Calculated properties

1. CuInSnS4 in I-4: LDA theoretical smallest direct gap 0.566 eV; vs measured: CuInSnS4 (I-4): band gap 1.4 eV (nanostructure, UV-vis absorption)
2. orthorhombic Nb₂Pd in No. 69, (100)-plane biaxial strain: -1%: PET-MAD-S 1.6 (machine-learned potential) lowest optical phonon at the zone centre (negative if imaginary) 88.15 cm⁻¹
3. trigonal BaPtSO₆ in No. 149: PET-OMat-S (machine-learned potential) (remark: without LO-TO splitting) highest zone-center phonon 701 cm⁻¹
4. tetragonal Pd₂AuAl in No. 123: r²SCAN+SOC theoretical band gap 0.00 eV